First-principles data

r2SCAN+rVV10 gives KLaIn2Pb2 (I4/mmm) a formation energy of -0.44 eV/atom.
r2SCAN+D4 predicts that Cd2SF2 (Cc) has a formation energy of -1.72 eV/atom.
r2SCAN+rVV10 predicts that MgHgIn4Se8 (F-43m) has a formation energy of -0.74 eV/atom.
r2SCAN predicts that BaSr2La9Cu6N12 (C2/m) has a formation energy of -1.05 eV/atom.
r2SCAN gives AgPdO2 (I41/amd) a formation energy of -0.38 eV/atom.
r2SCAN predicts that Ca4H5(NH)(NH2) (Cm) has a formation energy of -0.68 eV/atom.
r2SCAN+rVV10 gives LiCd2AlS4 (Pmn2_1) a formation energy of -1.14 eV/atom.
r2SCAN gives Sr6ThO8 (Fm-3m) a formation energy of -3.15 eV/atom.
r2SCAN gives Ni3Pd (Pmma) a formation energy of 0.03 eV/atom.
r2SCAN predicts that Ba3CrO5 (P4/mmm) has a formation energy of -2.71 eV/atom.
r2SCAN gives CsSc2Zr2N5 (R-3m) a formation energy of -1.71 eV/atom.
r2SCAN+rVV10 gives LiCdGaS3 (Pnnm) a formation energy of -0.92 eV/atom.
r2SCAN+rVV10 gives RbKNaBiTe3 (P2_13) a formation energy of -0.90 eV/atom.
r2SCAN predicts that ScNi3Cu2 (R3m) has a formation energy of -0.25 eV/atom.
r2SCAN gives CsAlSe2 (C2/c) a formation energy of -1.39 eV/atom.
r2SCAN predicts that Zr2NTe2 (P-3m1) has a formation energy of -1.22 eV/atom.
r2SCAN+U gives CuVO4 (Imma) a formation energy of -1.57 eV/atom.
r2SCAN gives Ag4Ru6O19 (I23) a formation energy of -0.72 eV/atom.
r2SCAN predicts that Hf4P2N3 (R-3m) has a formation energy of -1.40 eV/atom.
r2SCAN predicts that NdTm3S6 (P2_1/m) has a formation energy of -2.42 eV/atom.
r2SCAN+rVV10 gives Co2Al3Te8 (P-3m1) a formation energy of -0.27 eV/atom.
r2SCAN gives W2Se3S (R3m) a formation energy of -0.68 eV/atom.
r2SCAN predicts that Bi4Nb10TcTeO36 (P1) has a formation energy of -2.38 eV/atom.
HSE06+D3 predicts that Cd7Zn2(OH)Se2S6Cl (P2_1/m) has a formation energy of -0.84 eV/atom.
r2SCAN gives UB6O12 (P2_1/c) a formation energy of -2.67 eV/atom.
r2SCAN+U gives kusachiite (copper bismuthate) a formation energy of -1.24 eV/atom.
r2SCAN predicts that LaIr2Al9 (P6/mmm) has a formation energy of -0.59 eV/atom.
r2SCAN gives FeB-type YPt a formation energy of -1.36 eV/atom. Measurements on YPt (Pnma) find a formation enthalpy of -208 kJ/mol (powder, direct synthesis calorimetry at 1473 K).
r2SCAN+rVV10 gives Rb3Ga5As14 (P23) a formation energy of -0.22 eV/atom.
r2SCAN predicts that TaAgAl (P2/m) has a formation energy of -0.14 eV/atom.
HSEsol gives bismuth orthoborate (P2_12_12_1) a formation energy of -1.90 eV/atom.
r2SCAN gives CuNbO3 (C2/m) a formation energy of -2.13 eV/atom.